First-principles data

Li2CoGeS4 [Pc, monoclinic]
functional: r²SCAN
largest atomic spin magnetic moment: 2.405 Bohr magnetons

W3VS5Se3 [P3m1]
functional: HSE06+D3(BJ)
largest atomic spin magnetic moment: 1.206 Bohr magnetons

Ra2TeF2 [I4/mmm, tetragonal], As_Te defect, 1 in 5
functional: BEEF-vdW
remark: doubtful: differences from other cells or methods may come from unequal k-meshes, smearings or other settings
largest atomic spin magnetic moment: 0.286 Bohr magnetons

Ga2V2O7 (gallium vanadium oxide) [C2/m, monoclinic]
functional: DFT-LDA
largest atomic spin magnetic moment: 0.922 Bohr magnetons

o-erbium manganite
functional: GGA-PBEsol
largest atomic spin magnetic moment: 2.816 Bohr magnetons

NpAsTe [P4/nmm, tetragonal]
functional: HISS
largest atomic spin magnetic moment: 3.640 Bohr magnetons

Co2Te2ClBr [Pmm2]
functional: HISS
largest atomic spin magnetic moment: 0.958 Bohr magnetons

(110)-oriented vanadium(IV) oxide surface [Cmcm, orthorhombic], 14.0 Å film
functional: r²SCAN
largest atomic spin magnetic moment: 1.514 Bohr magnetons

KMnCl3 [P21/m]
functional: HSE
remark: not the ground state
largest atomic spin magnetic moment: 4.508 Bohr magnetons
lab value: KMnCl3 (β, Pnma): ordered moment 3.78 μB (for Mn, spiral magnetic structure)

AuCoF6 (gold cobalt fluoride) [P-1, triclinic], nanosheet, 1 layer
functional: rVV10
largest atomic spin magnetic moment: 2.844 Bohr magnetons

K2CuO2 (potassium copper oxide), (110) thin film, about 11 Å thick (on the ordered crystal's own axes), with Co for the outermost Cu
functional: r²SCAN
largest atomic spin magnetic moment: 2.330 Bohr magnetons

BaFeO6I [P312]
functional: r²SCAN
remark: not the ground state
largest atomic spin magnetic moment: 4.054 Bohr magnetons

4H-carborundum [P6_3mc, hexagonal], Ag_Si defect (site 1 of 2), 6.25% Ag
functional: PBEsol+D3
largest atomic spin magnetic moment: 0.269 Bohr magnetons

Mg3Sc4Rh [P4/mmm], (110) surface, 6.9 Å film
functional: r²SCAN+D3(BJ)-ATM
remark: doubtful
largest atomic spin magnetic moment: 0.293 Bohr magnetons

(010)-oriented Ag2Cr2SiS6 surface [C2/m, monoclinic], 10.2 Å film
functional: WC
remark: not the ground state
largest atomic spin magnetic moment: 2.963 Bohr magnetons

åkermanite-type Sr2CuSi2O7
functional: AM05
largest atomic spin magnetic moment: 0.587 Bohr magnetons

molybdenum dioxydichloride [Cc, monoclinic], Va_Cl^× defect (site 2 of 2), 30-atom cell
functional: r²SCAN
remark: doubtful: the result may have an error that comes from the set-up or the analysis
largest atomic spin magnetic moment: 0.373 Bohr magnetons

V2OF4 [C2/c, monoclinic]
functional: HSE
largest atomic spin magnetic moment: 1.963 Bohr magnetons

VSnSSe3 [Pm, monoclinic]
functional: HSE06+D3(BJ)
largest atomic spin magnetic moment: 1.360 Bohr magnetons

cobalt(III) phosphate [Pnma, orthorhombic]
functional: BEEF-vdW
remark: not the ground state
largest atomic spin magnetic moment: 2.951 Bohr magnetons
lab value: ordered moment 3.1 μB (for Co, neutron powder diffraction)

monoclinic sodium hexafluoroferrate(III)
functional: DFT-LDA
largest atomic spin magnetic moment: 4.285 Bohr magnetons

Sr2CeIrO6 [P21/c], (010) surface, 11.7 Å film
functional: HISS
largest atomic spin magnetic moment: 0.546 Bohr magnetons

Sr4PbS5 (strontium lead sulfide) [I4/mmm, tetragonal], Sb_S defect (next to 6 Sr), 1 in 25
functional: r²SCAN
remark: doubtful
largest atomic spin magnetic moment: 0.511 Bohr magnetons

(001)-oriented gadolinium disulfide surface [P2_1/c, monoclinic], 3.9 Å film
functional: GGA-PBEsol
largest atomic spin magnetic moment: 6.910 Bohr magnetons